NbAgO2S (space group Ima2) by SevenNet-l3i5 (machine-learned potential) => volume per atom 16.8 Å³/atom
Mn2Zr (space group Fd-3m) by PBEsol => volume per atom 13.8 Å³/atom
Sc2In2AlN5 (space group R3m), +1.6% biaxial strain in the (0001) plane by PET-OMat-S+D3(BJ) (machine-learned potential) => volume per atom 11.5 Å³/atom
CaCu5-type Cu5Sr by r²SCAN => volume per atom 15.7 Å³/atom [experimental value: volume = 16.21 Å³/atom (diffraction)]
KNaGeF6 (space group F-43m) by SCAN => volume per atom 14.5 Å³/atom
LaRbGe2O6 (space group P4/mmm) by PBEsol => volume per atom 11.3 Å³/atom
zinc-blende ZnS by r²SCAN => volume per atom 19.6 Å³/atom [experimental value: volume = 19.84 Å³/atom (diffraction)]
MnLaSi2 (space group Cmcm), +2% biaxial strain in the (010) plane by PBEsol => volume per atom 18.4 Å³/atom [experimental value: unstrained MnLaSi2 (Cmcm): volume = 18.86 Å³/atom (293 K, diffraction)]
NbSi5C6 (space group P3m1) by PBEsol => volume per atom 11.0 Å³/atom
ZrNbSi2O8 (space group I-4m2), +2.4% uniaxial strain along [001] by PET-OMat-S (machine-learned potential) => volume per atom 11.2 Å³/atom
ZrCu2P2 (space group P-3m1), +1.2% uniaxial strain along [0001] by PBEsol => volume per atom 15.1 Å³/atom
ω-titanium by PET-MAD-S 1.6 (machine-learned potential) => volume per atom 17.1 Å³/atom [experimental value: Ti (P63/mmc): volume = 17.64 Å³/atom (diffraction)]
RuCo3N (space group C2) by PET-OMat-S (machine-learned potential) => volume per atom 11.0 Å³/atom
β-tin silicon, +2.4% uniaxial strain along [110] by GFN1-xTB (tight binding) => volume per atom 17.0 Å³/atom [experimental value: unstrained Si (Fd-3m): volume = 20.02 Å³/atom (300 K, diffraction)]
TiHfNb3Ru5 (space group Pm) by SevenNet-l3i5 (machine-learned potential) => volume per atom 16.0 Å³/atom
BiNbLi2O6 (space group R-3), +1.5% uniaxial strain along [0001] by PET-OMAD-S (machine-learned potential) => volume per atom 11.3 Å³/atom
GeSi5 (space group P3m1) by PBEsol => volume per atom 20.4 Å³/atom
Zn3CdS2SeTe (space group Cm), +0.5% biaxial strain in the (001) plane by Stillinger-Weber (force field) => volume per atom 24.1 Å³/atom
TiSiC2 (space group P3m1), +1% biaxial strain in the (0001) plane by MACE-MPA-0+D3(BJ) (machine-learned potential) => volume per atom 11.8 Å³/atom
WTeO6 (space group P4cc) by PBEsol => volume per atom 13.2 Å³/atom
Al4PtCuCo2 (space group P1), -0.8% uniaxial strain along [001] by r²SCAN => volume per atom 12.8 Å³/atom
Mn3Fe3Ni4 (space group P4/mmm), +3.6% uniaxial strain along [110] by PBEsol (remark: doubtful) => volume per atom 10.7 Å³/atom
Bi2RuAlO6 (space group C2/m), at 3 GPa by r²SCAN => volume per atom 11.7 Å³/atom
Zn2SnGeO6 (space group R3) by LDA => volume per atom 10.1 Å³/atom